Simulation summary

Q: What does r²SCAN give for cubic Ba3BiO (Pm-3m, No. 221)?
A: The a is 5.443 Å, the density is 6.558 g/cm³, the mean nearest-neighbour (NN) spacing is 2.947 Å, the shortest O–neighbor distance in the first coordination shell is 2.722 Å and the distance from O to its farthest first-shell neighbor is 2.722 Å.

Q: What does HSE give for cubic Br6In2W (Fm-3m, No. 225)?
A: The density of electronic states g(E) within roughly 0.2 eV on either side of the Fermi level is 1.013 states/eV per atom.

Q: What does GGA-PBEsol give for triclinic F3Ge3O4P (P1, No. 1)?
A: The heat of formation is -1.94 eV atom⁻¹.

Task: estimate the optPBE-vdW result for tetragonal Co2Fe4GeSi (P-4m2, No. 115) (sheared by +4.5% between the [001] and [100] axes).
Answer: computed VBM–CBM gap 0.00 eV

Q: What does MACE-MPA-0 (machine-learned potential) give for tetragonal IrLa2O5 (I4/m, No. 87)?
A: The heat of formation is -2.62 eV atom⁻¹.

Task: estimate the PBEsol+SOC result for tetragonal Ag3Co3CuRh (P-4m2, No. 115).
Answer: density of electronic states g(E) within roughly 0.2 eV on either side of the Fermi level 1.094 states/eV per atom, largest local spin magnetic moment μ_spin 1.777 μB and magnitude of the largest atomic orbital magnetic moment 0.110 μB

Q: What does r²SCAN give for cubic AgAlCl6FrK (F-43m, No. 216)?
A: The average volume per atom is 26.3 Å³ per atom.

Q: What does r²SCAN give for In3BP4 (R-3m) (at 6 GPa) (remark: doubtful: the k-mesh, or the interpolation on it, may be too coarse)?
A: The density of electronic states g(E) within roughly 0.2 eV on either side of the Fermi level is 0.385 states/eV per atom.

Q: What does GGA-PBEsol give for cubic F6KMnRb (F-43m, No. 216) (noncollinear tetrahedral spin configuration)?
A: The mean nearest-neighbour (NN) spacing is 2.067 Å.

Q: What does MACE-MPA-0 (machine-learned potential) give for rhombohedral In2S3Sn3Te3 (R3m, No. 160) (remark: doubtful: it includes the strain energy of another functional's geometry)?
A: The heat of formation is -0.32 eV atom⁻¹.

Q: What does GGA-PBEsol give for monoclinic B2CoPd (P21/c, No. 14) ([010] axis strained uniaxially by +1%)?
A: The density of electronic states g(E) within roughly 0.4 eV on either side of the Fermi level is 0.477 states/eV per atom, the strain-induced change in total energy is 0.613 meV per atom and the uniaxial tensile stress (negative in compression) is 2.155 GPa.

Task: estimate the EV93 result for tetragonal O2TeY2 (I4/mmm, No. 139) (-1% equibiaxial strain in (110)) (remark: doubtful).
Answer: effective mass of electrons 1.78 m₀

Q: What does G0W0+BSE give for Bi2CN2O2 (P-3m1)?
A: The median optical transition energy is 5.159 eV.

Q: What does DD-RSH-CAM give for NaAuSe (Cmme)?
A: The computed VBM–CBM gap is 3.37 eV.

Task: estimate the HSE result for rhombohedral CdIn4MgSe8 (R3m, No. 160) (remark: doubtful: it includes the strain energy of another functional's geometry).
Answer: heat of formation -0.73 eV atom⁻¹

Q: What does r²SCAN give for trigonal AgPtSr6 (P3, No. 143)?
A: The average volume per atom is 45.2 Å³ per atom.

Q: What does TASK give for rhombohedral O3SnTi (R-3c, No. 167)?
A: The optical absorption threshold at 10 per micron is 2.821 eV, the reflectance at 589 nm is 24.70 %, the 589 nm refractive index is 2.975, the 589 nm extinction coefficient is 0.049, the 193 nm refractive index is 2.546 and the 193 nm extinction coefficient is 1.844.

Task: estimate the HSE result for Na2AuGaF6 (C2/m).
Answer: a 7.070 Å, lattice constant b 8.798 Å, length of lattice vector c 5.544 Å, density 4.771 g/cm³, mean nearest-neighbour (NN) spacing 1.989 Å and β angle of the conventional unit cell 120.5 deg

Task: estimate the r²SCAN+D4 result for triclinic C6H2B2Cl2O4 (P-1, No. 2) (P = 2 GPa) (remark: doubtful).
Answer: harmonic mean of the directional hole effective masses 1.479 m₀

Q: What does GGA-PBEsol give for TlCuSe (P63/mmc) (remark: doubtful: differences from other cells or methods may come from unequal k-meshes, smearings or other settings)?
A: The c44 is 18.70 GPa.

Q: What does HSE give for PbZnSSe (P63mc)?
A: The computed direct gap Eg,dir is 2.335 eV.

Task: estimate the SCAN result for CaV2O6 (P4/mmm).
Answer: computed direct gap Eg,dir 0.738 eV

Q: What does GGA-PBEsol give for orthorhombic BaO6PbTi2 (Amm2, No. 38) ([010] axis strained uniaxially by +2.4%)?
A: The average volume per atom is 12.7 Å³ per atom.

Task: estimate the LAK result for AlB2-type B2V (P6/mmm, No. 191) (-2.4% equibiaxial strain in (0001)).
Answer: average volume per atom 7.6 Å³ per atom
Experiment gives unstrained B2V (P6/mmm) a volume of 7.93 Å³/atom (295 K, diffraction).